DFT results

When the radium tin sulfide Ra₃SnS₄ [#36] is calculated with HSE06 hybrid DFT, the calculated minimum direct band gap is 2.84 eV.
We ran r2SCAN meta-GGA on GdNiB4 [Cmmm] and found that its mean atomic volume is 10 Å^3/atom.
We ran r2SCAN meta-GGA on scheelite LiLuF₄ and found that its crystallographic density D_x is 6.24 g/cm³, its energy relative to competing phases is -23 meV/atom and its crystal binding energy relative to isolated atoms is 5.58 eV per atom. In experiments on it, the density is 6.186 g/cm³ (scheelite, 300 K).
When RbSbB₆O₁₂ [#167] is calculated with r2SCAN+rVV10, the mean atomic volume is 11 Å^3/atom.
We ran strained cells' stresses (r2SCAN) on the zinc beryllium sulfide ZnBe₂S₃ [#31] (temperature: 300, bands: hse06, carriers: holes, doping: 19) and found that its longitudinal elastic constant supplied to AMSET is 162 GPa.
When the rhodium aluminum silicide RhAlSi [#62] is calculated with r2SCAN meta-GGA, the flat-surface absorptance averaged over the solar spectrum is 51 %, the −ε′/ε″ (633 nm) is 0.00, the 633 nm reflectivity is 41 %, the T_vis (daylight, 10 nm thick film) is 31 %, the difference in reflectivity between polarization directions at a wavelength of 633 nm is 11 points and the imaginary part of the interband dielectric function averaged over 800–2500 nm is 25.1.
When Cs₃Ta(O₂)₄ [#121] is calculated with r2SCAN meta-GGA, the net spin moment is 0.0 μB/atom.
When Li₄Sr₃Ge₂N₆ [#12] is calculated with r2SCAN meta-GGA, the static k value is 21.
When InSnTeI [#31] is calculated with vdW-DF3-opt2, the mean atomic volume is 34 Å^3/atom.
When SbOF [#29] is calculated with r2SCAN+D4, the mean atomic volume is 16 Å^3/atom. As measured, SbOF (Pnma) has a volume of 16.62 Å³/atom (diffraction).
When BaGeSi [P3m1] is calculated with anisotropic Eliashberg theory in PBEsol, the critical temperature within the anisotropic Migdal–Eliashberg formalism is 0.0 K.
When Ba₂PaSbO₆ [#146] is calculated with HSE06 hybrid DFT, the calculated minimum direct band gap is 3.51 eV.